Computed values

CsCl-type LaZn in Pm-3m, #221 | PBE | C44 35.42 GPa | VRH Poisson's ratio 0.264 | longitudinal sound velocity vl (polycrystalline) 3.591 km s⁻¹ | vt (polycrystal) 2.032 km s⁻¹ | Debye temperature (elastic) 225.1 K
tetragonal SiS2 in I-42d, #122 | PET-OMAD-S (machine-learned potential) | mean atomic volume 21.8 Å3/atom; vs experiment: volume = 21.34 Å³/atom (diffraction)
cadmium aluminum indium oxide Cd2AlIn3O8 in R-3m, #166, +2.4% isotropic strain within the (0001) plane | PBE | electron band mass 0.16 m_0
gallium aluminum arsenide Ga3AlAs4 in P3m1, #156, +1.2% axial strain in the [0001] direction | PBEsol | mean atomic volume 23.2 Å3/atom
hexagonal La2O3 in P-3m1, #164 | PBEsol | static k value 26.2; vs experiment: static permittivity = 30 (approximate value)
iridium nickel silicide IrNi3Si4 in Pm, #6, +2% isotropic strain within the (100) plane | PBE | lattice parameter along the a axis 5.169 angstrom | lattice parameter b 3.428 angstrom | unit-cell parameter c 5.950 angstrom | D_calc 7.571 g/cm^3 | mean NN distance 2.336 angstrom | minimum distance from Ir to its nearest neighbors 2.373 angstrom
Hf-Nb compound HfNb3 in P4/mmm, #123 | AM05 | DOS within ~0.2 eV of EF 1.483 states/eV per atom | mean magnitude of the group velocity on the Fermi surface 4.263 10⁵ m/s
SnGeSi2O8 in Pm, #6 | MACE-MPA-0 (machine-learned potential) | arithmetic mean of the Voigt and Reuss shear moduli 140.2 GPa | Young's modulus E in the Hill approximation 349.2 GPa
iron palladium boride FePdB2 in Pmc2_1, #26, lattice fixed to that of FeCoB2 | PBE (remark: doubtful) | DOS within ~0.2 eV of EF 0.244 states/eV per atom
titanium niobium nitride TiNbN2 in P321, #150 | r2SCAN | calculated E_gap 0.00 eV
LuZnSn in Ima2 | PBEsol | DOS within ~0.2 eV of EF 0.542 states/eV per atom
TiGeSi in C2/c, #15, +1% axial strain in the [100] direction | PET-OMAD-S (machine-learned potential) | mean atomic volume 14.7 Å3/atom